Calculated properties

PBE+D3 predicts that Ga3PAsSb (space group P3m1) (in the In3PAsSb lattice) has a theoretical band-gap energy of 0.00 eV.

PBEsol gives ThCo2Sn2 (space group P4/nmm) (ferromagnetic (100) sheets with alternating magnetization) a density of states within about 0.2 eV of the Fermi energy of 1.093 states/eV per atom, a largest atomic spin magnetic moment of 0.000 Bohr magnetons and a ΔE vs. the FM-initialized calculation of 20.71 meV per Co atom.

LDA gives PdAu2Al2Sb (space group P-4m2) a ΔEf of -0.17 eV/atom.

r2SCAN+D4 gives ordered AlTe0.5Se0.5 (space group P-6m2) (shear strain of +3% between the [11-20] and [0001] directions) a directionally averaged hole effective mass (harmonic mean) of 0.450 mₑ, an elastic strain energy of 0.523 meV per atom and a shear stress component of 0.198 GPa.

LDA gives ordered In0.75Ga0.25Se0.75S0.25 (space group P3m1) (under biaxial strain of +1.6% in the (0001) plane) (remark: doubtful: the gap is so narrow that the bands may be crossed or inverted) a theoretical band-gap energy of 0.02 eV.

PET-OMat-S (machine-learned potential) predicts that La4Se3 (space group R-3m) has a C44 of 26.46 GPa, a Poisson's ratio (Hill) of 0.313, a speed of sound (longitudinal, polycrystalline) of 3.553 km/s, a polycrystalline transverse sound velocity of 1.854 km/s and a Debye temperature from elastic constants of 196.2 K.

PBEsol predicts that ordered Si0.5Ge0.5 (space group C2/c) (under an applied pressure of 0.5 GPa) has a directionally averaged hole effective mass (harmonic mean) of 0.149 mₑ.

PBEsol gives Ti2CoNiSi2 (space group Amm2) a length of lattice vector a of 7.319 Å, a b of 10.40 Å, a lattice parameter c of 5.995 Å, a mass per unit volume of 5.887 g/cm3, an average nearest-neighbor distance of 2.389 Å and a minimum distance from Co to its nearest neighbors of 2.304 Å.

PBE gives AlBN2 (space group P3m1) (under biaxial strain of +2% in the (0001) plane, other dimensions fixed) a theoretical band-gap energy of 4.38 eV.

PBE predicts that CdSc2O4 (space group Fd-3m) has a Hill shear modulus of 56.61 GPa, an E_Hill of 149.6 GPa, a C11 of 189.7 GPa, a C12 of 115.0 GPa and a C44 of 74.84 GPa.

r²SCAN gives ferroelectric lithium niobate (space group R3c) (uniaxial [11-20] strain of -0.5%) an atomic volume of 10.5 Å³/atom. As measured, unstrained LiNbO3 (R3c) has a volume of 10.55 Å³/atom (diffraction).

PBE predicts that cubic potassium hexachlorotellurate (space group Fm-3m) has an average electron effective mass of 0.53 mₑ.